DFT results

| Formula | Space group | System | Theory | Average volume per atom [Å³/atom] | experimental value |
|---|---|---|---|---|---|
| NbCd$_{3}$ | Pm$\bar{3}$m, No. 221 | - | GGA-PBE | 20.0 | volume 18.72 Å³/atom (diffraction) |
| B32 LiCd | - | - | PET-OMat-S (machine-learned potential) | 19.2 | - |
| W | I4/mmm, No. 139 | - | r²SCAN | 16.3 | W (Im-3m): volume 15.85 Å³/atom (298 K, diffraction) |
| WTa$_{7}$ | P2/m, No. 10 | - | PET-OMat-S (machine-learned potential) | 18.0 | - |
| TaNb$_{2}$P$_{3}$ | Cm, No. 8 | - | PET-OMat-S+D3(BJ) (machine-learned potential) | 15.6 | - |
| BaCu2PI | I4mm | - | GGA-PBE | 25.5 | - |
| MoSSe | P$\bar{6}$m2, No. 187 | - | optB88-vdW | 20.0 | - |
| SnSSe | Cm, No. 8 | Cm chemical order, 50% hetero-pairs | SevenNet-l3i5+D3(BJ) (machine-learned potential) | 24.5 | - |
| Ge2SbAsS5 | P3m1 | - | rev-vdW-DF2 | 21.2 | - |
| La2PtTiS6 | Fm-3m | - | MACE-MPA-0 (machine-learned potential) | 21.5 | - |
| InGaPSb | Pmm2, No. 25 | - | PBEsol+D3 | 26.9 | - |
| LaCuOSe | P4/nmm | - | PET-OMAD-S (machine-learned potential) | 17.5 | volume 18.19 Å³/atom (diffraction) |